With DFT-r2SCAN, we obtain for CuHgInTe3 in Cm an a of 14.89 Å, a unit-cell parameter b of 4.483 Å, a cell length c of 6.355 Å, a volumetric mass density of 6.594 g/cm³, an average nearest-neighbor distance of 2.658 Å and a conventional unit cell angle β of 115.3 deg. With DFT-r2SCAN, we obtain for a substitutional Ta impurity at the Nb site (next to 13 Nb and 1 Pd) in Nb2Pd in P4/nmm (site fraction 1/16) an a of 3.304 Å, a cell length c of 9.342 Å, a mean dopant-site bond length (CN = 14) of 3.028 Å and a change in average atomic volume of -0.010 %. Calculations on SnZrBr6 in R-3 with DFT-r2SCAN yield an a of 6.906 Å, a cell length c of 19.04 Å, a volumetric mass density of 4.367 g/cm³, an average nearest-neighbor distance of 2.682 Å and a min. internuclear distance of 2.639 Å. Calculations on a substitutional I impurity at the S site (site 3 of 4) in RbNbS3 in Cm (site fraction 1/18) with DFT-PBEsol yield an a of 9.891 Å, a unit-cell parameter b of 13.64 Å, a cell length c of 6.171 Å, a mean dopant-site bond length (CN = 2) of 2.942 Å and a change in average atomic volume of -0.015 %. With DFT-r2SCAN, we obtain for a substitutional Be impurity at the Mg site (4-fold site) in Mg3BN3 in P4/mmm (site fraction 1/12) an a of 3.058 Å, a cell length c of 7.869 Å, a mean dopant-site bond length (CN = 4) of 1.990 Å and a change in average atomic volume of -1.157 %. With DFT-r2SCAN, we obtain for Ga4SnSb2Se in I-42m an a of 6.068 Å and a cell length c of 12.12 Å. Calculations on Na2ScAgF6 in R3 with DFT-HSE06 yield an a of 5.761 Å and a cell length c of 15.32 Å. Calculations on Pb3Sn3Se2Te4 in Cm with DFT-r2SCAN yield an a of 15.12 Å, a unit-cell parameter b of 4.474 Å and a cell length c of 12.79 Å. In the lab, K2HN3C3O3 (Cmcm) shows a = 13.097, b = 6.627, c = 6.884 Å (293 K, diffraction, on the paper's own axes). With DFT-HSE06, we obtain for K2HN3C3O3 in Cmcm an a of 13.17 Å, a unit-cell parameter b of 6.627 Å and a cell length c of 7.046 Å. Calculations on a substitutional N impurity at the C site (site 1 of 2) in W4C3Si in P6_3/mmc (16.7% N substitution) with DFT-r2SCAN yield an a of 3.081 Å, a cell length c of 22.44 Å, a mean dopant-site bond length (CN = 6) of 2.261 Å and a change in average atomic volume of -0.364 %. With DFT-r2SCAN, we obtain for W4Mo3 in C2/m an a of 18.15 Å, a unit-cell parameter b of 4.476 Å, a cell length c of 2.736 Å, a volumetric mass density of 15.37 g/cm³, an average nearest-neighbor distance of 2.736 Å and a conventional unit cell angle β of 95.72 deg. With DFT-r2SCAN, we obtain for a substitutional Sr impurity at the Rh site in WRh3 in P6_3/mmc (site fraction 1/18) an a of 5.554 Å, a cell length c of 4.407 Å, a mean dopant-site bond length (CN = 12) of 2.866 Å and a change in average atomic volume of 4.423 %. With DFT-PBEsol, we obtain for Li substituting for Cu (4-fold site) in La2PdCu3Al4 in C222 (1 in 9) an a of 6.066 Å, a unit-cell parameter b of 6.084 Å, a cell length c of 10.08 Å, a mean dopant-site bond length (CN = 4) of 2.620 Å and a change in average atomic volume of 0.781 %. Calculations on Co2Hf3Si4 in C2/m with DFT-r2SCAN yield an a of 9.818 Å, a unit-cell parameter b of 3.853 Å, a cell length c of 7.425 Å, a volumetric mass density of 9.537 g/cm³, an average nearest-neighbor distance of 2.396 Å and a conventional unit cell angle β of 108.4 deg. Calculations on ordered Pd3Al0.5In0.5 in Fm-3m with DFT-r2SCAN yield an a of 7.877 Å, a volumetric mass density of 10.60 g/cm³, an average nearest-neighbor distance of 2.785 Å and a mean nearest-neighbour (NN) distance of palladium for a coordination number of 12 of 2.785 Å. With DFT-r2SCAN, we obtain for a substitutional Zn impurity at the Al site in InAlSbAs in P3m1 (site fraction 1/9) an a of 4.319 Å, a cell length c of 7.136 Å, a mean dopant-site bond length (CN = 4) of 2.584 Å and a change in average atomic volume of -0.346 %. Calculations on La2Pd4GeAs3 in P-4m2 with DFT-r2SCAN yield an a of 4.396 Å and a cell length c of 10.14 Å. Calculations on BaMg5Ga2 in Immm with DFT-r2SCAN yield an a of 4.516 Å, a unit-cell parameter b of 8.169 Å, a cell length c of 10.86 Å, a volumetric mass density of 3.301 g/cm³, an average nearest-neighbor distance of 2.851 Å and a min. internuclear distance of 2.727 Å. Calculations on Zr5Pb3Se in P6_3/mcm with DFT-r2SCAN yield an a of 8.713 Å and a cell length c of 6.120 Å. Calculations on a substitutional Ir impurity at the Co site (site 2 of 3) in Co5Cu2Al7 in P4/mmm (10% Ir substitution) with DFT-PBEsol yield an a of 2.839 Å, a cell length c of 20.63 Å, a mean dopant-site bond length (CN = 8) of 2.517 Å and a change in average atomic volume of 1.534 %. Calculations on a (110) film of TiRu2Ge (roughly 8 angstroms thick) with DFT-PBEsol yield an a of 4.252 Å, a unit-cell parameter b of 6.013 Å, an average nearest-neighbor distance of 2.538 Å and a vertical height h between the lowest and highest atoms of 6.587 Å. Calculations on Ca2CdAsSb in Cmc21 with DFT-HSE06 yield an a of 4.444 Å, a unit-cell parameter b of 16.60 Å, a cell length c of 7.627 Å, a volumetric mass density of 4.595 g/cm³, an average nearest-neighbor distance of 2.852 Å and a min. internuclear distance of 2.700 Å. Calculations on LaRhPdSbAs in P4/nmm with DFT-r2SCAN yield an a of 4.523 Å, a cell length c of 10.13 Å, a volumetric mass density of 8.737 g/cm³, an average nearest-neighbor distance of 2.703 Å and a min. internuclear distance of 2.469 Å. Calculations on a substitutional N impurity at the Se site in Cd2HgSeTe2 in Cm (site fraction 1/6) with DFT-r2SCAN yield an a of 14.90 Å, a unit-cell parameter b of 4.474 Å, a cell length c of 6.366 Å, a mean dopant-site bond length (CN = 4) of 2.181 Å and a change in average atomic volume of -3.337 %.